First-principles data

TaTi5Sb2 (space group P-4m2) by PBEsol => volume 17 Å³ per atom
Sn2Co4YGe4 (space group I-42m) by PBEsol => volume 16 Å³ per atom
ordered HfS0.2Se1.6Te0.2 (space group Cm) by PET-MAD-S 1.6+D3(BJ) (machine-learned potential) => volume 25 Å³ per atom
Ti2ZnGa3 (space group P2/m) by PBEsol => volume 15 Å³ per atom
CaLa4Y (space group P4/mmm) by PBEsol => volume 35 Å³ per atom
Ta2MgSe3S (space group Pmn21) by PBEsol => volume 20 Å³ per atom
InSbSeTe2 (space group Cm) by rev-vdW-DF2 => volume 30 Å³ per atom
Cs3F2Cl (space group P-3m1) by r2SCAN+rVV10 => volume 30 Å³ per atom
ordered Zn0.4Hg0.6S0.2Te0.8 (space group Cm) by Stillinger-Weber (force field) => volume 29 Å³ per atom
ordered SnSe1.5Te0.5 (space group Pmn21) by r2SCAN+D3(BJ)-ATM => volume 28 Å³ per atom
Fe4NiIn2 (space group C2/m) by PBEsol => volume 13 Å³ per atom
ordered PbS0.25Se0.5Te0.25 (space group P4/mmm) by PBEsol => volume 29 Å³ per atom
Mg4La4N4S3O (space group Cm) by PBEsol => volume 19 Å³ per atom
ordered In0.6Al0.4P0.8As0.2 (space group Cm) by r2SCAN => volume 24 Å³ per atom
Te2As2S (space group R-3m) by rVV10 => volume 27 Å³ per atom
CoY3 (space group Pnma) by MACE-MPA-0 (machine-learned potential) => volume 26 Å³ per atom
ordered Sc2Hf0.5Ti0.5NbGe2 (space group I-42m) by r2SCAN => volume 19 Å³ per atom
VNbY2Se8 (space group I-4) by PET-OMAD-S (machine-learned potential) => volume 25 Å³ per atom
Mo2V3Co (space group R-3m) by r2SCAN => volume 13 Å³ per atom
Pt6Co7 (space group R-3m) by PBEsol => volume 13 Å³ per atom
Y2Si2O7 (space group P43212) by PBEsol => volume 12 Å³ per atom [observed: Y2Si2O7 (C2/m): volume = 12.91 Å³/atom (100 K, diffraction)]
SrSnS2 (space group Cm) by PBEsol => volume 26 Å³ per atom
Cu4Pt3Fe (space group P-1) by r2SCAN+rVV10 => volume 13 Å³ per atom
Al2ZnY3 (space group P-3m1) by MACE-MPA-0 (machine-learned potential) => volume 23 Å³ per atom
Ni2FeMn (space group R3m) by SevenNet-l3i5 (machine-learned potential) => volume 11 Å³ per atom
ordered Al0.75Ga0.25B2 (space group Fmmm) by PBEsol => volume 9 Å³ per atom
Sn2Hf6Ge (space group P-62m) by r2SCAN => volume 21 Å³ per atom
silver selenate (space group Fddd) by MACE-MPA-0 (machine-learned potential) (remark: doubtful: it relaxed to a cell whose proportions differ from the given one's by over 8%) => volume 16 Å³ per atom [observed: volume = 14.60 Å³/atom (diffraction)]
WBaO3 (space group Pm-3m) by LAK => volume 14 Å³ per atom
ordered Zr0.5Ti0.5GeO4 (space group I-4) by vdW-DF3-opt2 => volume 10 Å³ per atom
Nb3VMo2Si4 (space group Amm2) by PBEsol => volume 15 Å³ per atom
ZrYP2 (space group R-3m) by r2SCAN+D3(BJ) => volume 20 Å³ per atom